{"compound": "Sr2HfSnO6", "space_group": "I4/m, tetragonal", "system": "+2% uniaxial strain along [110]", "method": "WC", "remark": "without LO-TO splitting", "top optical phonon [cm⁻¹]": 791}
{"compound": "molybdenum disulphide", "system": "2D form, -0.8% uniaxial strain in its plane, at right angles to a shortest lattice vector", "method": "non-SCC DFTB+LJ (tight binding)", "remark": "without LO-TO splitting", "top optical phonon [cm⁻¹]": 729}
{"compound": "GaB4P5", "space_group": "Cm, monoclinic", "method": "PET-OMAD-S (machine-learned potential)", "remark": "without LO-TO splitting", "top optical phonon [cm⁻¹]": 757}
{"compound": "WNb3Mo2C3", "space_group": "P3m1, trigonal", "method": "PET-OMat-S (machine-learned potential)", "remark": "without LO-TO splitting", "top optical phonon [cm⁻¹]": 639}
{"compound": "Al2PAs", "space_group": "R3m", "method": "DFT-PBEsol", "remark": "without LO-TO splitting", "top optical phonon [cm⁻¹]": 422}
{"compound": "TaWCrP3", "space_group": "P3m1, trigonal", "method": "MACE-MPA-0 (machine-learned potential)", "remark": "without LO-TO splitting", "top optical phonon [cm⁻¹]": 288}
{"compound": "RbCdScN2", "space_group": "P-4m2, tetragonal", "method": "DFT-PBE", "remark": "without LO-TO splitting", "top optical phonon [cm⁻¹]": 498}
{"compound": "ordered Hf0.375Ti0.625N", "space_group": "P4/mmm, tetragonal", "method": "SevenNet-l3i5 (machine-learned potential)", "remark": "without LO-TO splitting", "top optical phonon [cm⁻¹]": 583}
{"compound": "ordered Hf0.25Zr0.75N", "space_group": "Cmmm, orthorhombic", "method": "MACE-MPA-0 (machine-learned potential)", "remark": "without LO-TO splitting", "top optical phonon [cm⁻¹]": 490}
{"compound": "wurtzite cadmium sulphide", "space_group": "P6_3mc, hexagonal", "system": "+3% uniaxial strain along [11-20]", "method": "MACE-MPA-0+D3(BJ) (machine-learned potential)", "remark": "without LO-TO splitting", "top optical phonon [cm⁻¹]": 289, "experimental value": "CdS (F-43m): highest zone-centre phonon 246 cm⁻¹ (film, 4.1 nm, 100 K, in situ resonant Raman)"}
{"compound": "ordered CoGe0.25Si0.75", "space_group": "R3, rhombohedral", "method": "SevenNet-0 (machine-learned potential)", "remark": "without LO-TO splitting", "top optical phonon [cm⁻¹]": 396}
{"compound": "PbGe4S5", "space_group": "I4/mmm, tetragonal", "method": "PET-OMat-S (machine-learned potential)", "remark": "without LO-TO splitting", "top optical phonon [cm⁻¹]": 285}